{"formula": "orthorhombic LiAsCO", "sg": "Cmcm, no. 63", "xc": "LDA", "calculated VBM–CBM gap [eV]": 1.59}
{"formula": "tetragonal NbScO4", "sg": "I4_1/amd, no. 141", "case": "on the lattice of ScVO4", "xc": "PBEsol+U", "calculated VBM–CBM gap [eV]": 3.60, "experiment": "unstrained NbScO4 (monoclinic wolframite-type, P2/c): band gap = 4.8 eV (powder, UV-vis diffuse reflectance)"}
{"formula": "tetragonal Cu3Ag5", "sg": "P4/mmm, no. 123", "xc": "LDA", "remark": "doubtful: it includes the strain energy of another functional's geometry", "E_form [eV atom⁻¹]": 0.09}
{"formula": "hexagonal ZnV4C2Sb", "sg": "P-6m2, no. 187", "xc": "PBEsol", "E_form [eV atom⁻¹]": -0.36}
{"formula": "tetragonal BeMgGe2P4", "sg": "I-4, no. 82", "case": "+2% biaxial strain in the (110) plane, other dimensions held", "xc": "LDA", "calculated direct gap E_g,dir [eV]": 1.141}
{"formula": "tetragonal ScLiO2", "sg": "I-42d, no. 122", "xc": "HSE06", "calculated VBM–CBM gap [eV]": 6.29}
{"formula": "orthorhombic Ni2Y2Si", "sg": "Immm, no. 71", "xc": "PBEsol", "cell volume per atom [Å³/atom]": 17.3}
{"formula": "tetragonal AlRu", "sg": "P4/mmm, no. 123", "xc": "PBEsol+DMFT", "long-time d-shell moment in the paramagnet (maximum over sites) [μB]": 0.124, "max. d-shell μ_inst [μB]": 1.411, "effective mass enhancement": 1.210}